Computed values

tetragonal CsReO<sub>4</sub> (No. 141) by r2SCAN+rVV10 => cell volume per atom 20.6 Å³/atom
Ni<sub>4</sub>GeSi<sub>3</sub> (No. 6) by GGA-PBEsol => cell volume per atom 12.2 Å³/atom
HfZrN<sub>2</sub> (No. 164), -0.75% [11-20] uniaxial strain by LDA => cell volume per atom 11.3 Å³/atom
GeSiCSn (No. 156) by SevenNet-l3i5 (machine-learned potential) => cell volume per atom 18.5 Å³/atom
TiSiC<sub>2</sub> (No. 8), P = 1.5 GPa by r²SCAN => cell volume per atom 11.6 Å³/atom
PbSe (No. 194) by GGA-PBE => cell volume per atom 37.0 Å³/atom; vs measured: PbSe (Fm-3m): volume 28.45 Å³/atom (120 K, diffraction)
α-Si<sub>3</sub>N<sub>4</sub> by PET-OMat-S (machine-learned potential) => cell volume per atom 10.7 Å³/atom; vs measured: volume 10.49 Å³/atom (diffraction)
Co8SiGe3 (P-6m2) by r²SCAN => cell volume per atom 11.0 Å³/atom
MnFeNi (No. 42) by MACE-MPA-0 (machine-learned potential) => cell volume per atom 11.4 Å³/atom
NbAlB<sub>4</sub> (No. 47) by LAK => cell volume per atom 9.0 Å³/atom
Lu (P63/mmc) by PET-OMat-S (machine-learned potential) => cell volume per atom 29.5 Å³/atom; vs measured: volume 29.50 Å³/atom (diffraction)
Pr<sub>2</sub>Mn<sub>2</sub>RuIn<sub>9</sub> (No. 63) by GGA-PBE => cell volume per atom 22.8 Å³/atom
RbO<sub>3</sub>Br (No. 160) by GGA-PBEsol => cell volume per atom 17.7 Å³/atom
Hf<sub>2</sub>GeSiO<sub>8</sub> (No. 12) by PET-MAD-S 1.6 (machine-learned potential) => cell volume per atom 10.5 Å³/atom
α-GaN by Stillinger-Weber (force field) => cell volume per atom 11.5 Å³/atom; vs measured: volume 11.52 Å³/atom (diffraction)
TaCrN<sub>2</sub> (No. 156), in the ferromagnetic phase by GGA-PBEsol => cell volume per atom 11.4 Å³/atom
ScFeGe (No. 189), spin-unpolarized by GGA-PBE => cell volume per atom 15.3 Å³/atom
LaCoInGa (No. 65) by GGA-PBEsol => cell volume per atom 20.9 Å³/atom
TiGeSi (No. 15), -1% [001] uniaxial strain by GGA-PBE => cell volume per atom 15.1 Å³/atom
cubic double perovskite Ba<sub>2</sub>BiTaO<sub>6</sub>, -1% [001] uniaxial strain by GGA-PBE => cell volume per atom 16.2 Å³/atom
MgCd3Te4 (Cm), +1.2% biaxial strain in the (010) plane by GGA-PBEsol => cell volume per atom 34.1 Å³/atom
NaLaAg<sub>2</sub>Zn<sub>2</sub> (No. 8), -1.6% [010] uniaxial strain by PET-MAD-S 1.6 (machine-learned potential) => cell volume per atom 21.5 Å³/atom
TiWZn<sub>6</sub> (No. 123) by PET-OMat-S (machine-learned potential) => cell volume per atom 14.7 Å³/atom
ZrGeO<sub>4</sub> (No. 12) by MACE-MPA-0 (machine-learned potential) => cell volume per atom 13.5 Å³/atom; vs measured: ZrGeO4 (I41/a): volume 10.41 Å³/atom (diffraction)